Task: estimate the PBEsol result for trigonal Au4Ga3Bi3 in No. 156.
Answer: density of states within about 0.2 eV of the Fermi level 0.389 states/eV per atom, shear modulus (Hill average) 12.52 GPa, Young's modulus (Hill average) 35.70 GPa, elastic constant C11 103.6 GPa, elastic constant C12 76.85 GPa and elastic constant C13 66.42 GPa

Task: estimate the LDA+SOC result for cubic HfFe5 in No. 216 (biaxial ε∥ = -2%, (001) plane).
Answer: density of states within about 0.2 eV of the Fermi level 1.247 states/eV per atom, largest spin moment on one atom 2.613 μB and largest orbital moment on one atom, in size 0.096 μB

Q: What does PBEsol give for CoRuAs2 in P21/m?
A: The density of states within about 0.2 eV of the Fermi level is 0.405 states/eV per atom.

Task: estimate the rVV10 result for monoclinic SnTiSSe3 in No. 6.
Answer: density of states within about 0.2 eV of the Fermi level 0.285 states/eV per atom, shear modulus (Hill average) 14.36 GPa, Young's modulus (Hill average) 37.04 GPa and Poisson's ratio (Hill average) 0.290

Task: estimate the LDA result for ZnGa6Al in P4/mmm (at 10 GPa).
Answer: density of states within about 0.2 eV of the Fermi level 0.362 states/eV per atom

Q: What does HSE06 give for cubic MnCo2Ge in No. 225 (biaxial ε∥ = +1.5%, (001) plane)?
A: The density of states within about 0.2 eV of the Fermi level is 0.455 states/eV per atom, the spin polarisation near the Fermi level is -34.11 %, the largest spin moment on one atom is 3.743 μB, the energy relative to the unstrained cell is 0.239 meV/atom and the mean in-plane stress, positive in tension is -0.426 GPa.
In experiments on unstrained MnCo2Ge (Fm-3m), the ordered moment is 3.25 μB (for Mn, XMCD).

Task: estimate the HSEsol result for tetragonal HfTiSi in No. 129.
Answer: density of states within about 0.2 eV of the Fermi level 0.557 states/eV per atom

Q: What does OFR2 give for tetragonal MgPd5Al4 in No. 123 (-3% biaxial strain in (100), no Poisson relaxation)?
A: The density of states within about 0.2 eV of the Fermi level is 0.326 states/eV per atom and the mean in-plane stress, positive in tension is -11.09 GPa.

Task: estimate the r2SCAN result for orthorhombic FeNi5 in No. 65 (ε_[001] = +1.5%, uniaxial).
Answer: density of states within about 0.2 eV of the Fermi level 0.697 states/eV per atom, spin polarisation near the Fermi level -59.88 % and largest spin moment on one atom 3.094 μB

Q: What does mTASK give for GaAl2BAs4 in Imm2?
A: The density of states within about 0.2 eV of the Fermi level is 0.249 states/eV per atom.

Task: estimate the r2SCAN result for MnPd2Au in Fm-3m.
Answer: density of states within about 0.2 eV of the Fermi level 0.223 states/eV per atom, mean Fermi velocity 8.317 10⁵ m/s, spin polarisation near the Fermi level 0.00 % and largest spin moment on one atom 4.176 μB

Q: What does r2SCAN+rVV10 give for orthorhombic CdSnS2 in No. 38?
A: The density of states within about 0.2 eV of the Fermi level is 0.147 states/eV per atom and the mean Fermi velocity is 4.135 10⁵ m/s.

Q: What does PBEsol give for hexagonal SrAgBi in No. 187?
A: The density of states within about 0.2 eV of the Fermi level is 0.267 states/eV per atom, the mean Fermi velocity is 3.943 10⁵ m/s, the shear modulus (Hill average) is 20.60 GPa, the Young's modulus (Hill average) is 53.09 GPa, the elastic constant C11 is 98.15 GPa and the elastic constant C12 is 49.49 GPa.

Task: estimate the PBEsol result for hexagonal VSe in No. 194 (biaxial ε∥ = +1.2%, (10-10) plane) (remark: not the ground state).
Answer: density of states within about 0.2 eV of the Fermi level 0.986 states/eV per atom, mean Fermi velocity 2.216 10⁵ m/s, spin polarisation near the Fermi level 47.92 %, largest spin moment on one atom 1.857 μB, energy relative to the unstrained cell 1.926 meV/atom and mean in-plane stress, positive in tension 1.524 GPa

Task: estimate the PBEsol result for tetragonal CoIr2Pd2 in No. 139 (remark: doubtful: two programs disagree under PBEsol).
Answer: density of states within about 0.2 eV of the Fermi level 1.442 states/eV per atom

Q: What does SCAN give for orthorhombic Mg2Pt4B in No. 65 (at a pressure of 3 GPa)?
A: The density of states within about 0.2 eV of the Fermi level is 0.292 states/eV per atom.

Q: What does HISS give for monoclinic ordered TaPtSi0.5Ge0.5 in No. 6?
A: The density of states within about 0.2 eV of the Fermi level is 0.240 states/eV per atom.

Q: What does rSCAN give for Ti2AlN MAX phase (ε = +1.6% along [0001], all other strain components zero)?
A: The density of states within about 0.2 eV of the Fermi level is 0.460 states/eV per atom.

Q: What does PBEsol give for TiCu2Ga5 in I4/mmm?
A: The density of states within about 0.2 eV of the Fermi level is 0.292 states/eV per atom.

Task: estimate the GW (G₀W₀@PBE) result for B3 HfN.
Answer: density of states within about 0.2 eV of the Fermi level 0.304 states/eV per atom

Q: What does MN15-L give for tetragonal TiPd in No. 129?
A: The density of states within about 0.2 eV of the Fermi level is 0.885 states/eV per atom and the mean Fermi velocity is 2.779 10⁵ m/s.

Q: What does WC give for orthorhombic Mo3Ir4Co in No. 35?
A: The density of states within about 0.2 eV of the Fermi level is 1.041 states/eV per atom.

Q: What does r2SCAN give for cubic YbPt in No. 221 (+2.4% biaxial strain in (111), no Poisson relaxation) (remark: doubtful: the average over energy may be far from the value at the Fermi level itself, and can even change the other way)?
A: The density of states within about 0.2 eV of the Fermi level is 10.23 states/eV per atom.

Task: estimate the r2SCAN+rVV10 result for LaIr2Ga2 in P4/nmm.
Answer: density of states within about 0.2 eV of the Fermi level 0.423 states/eV per atom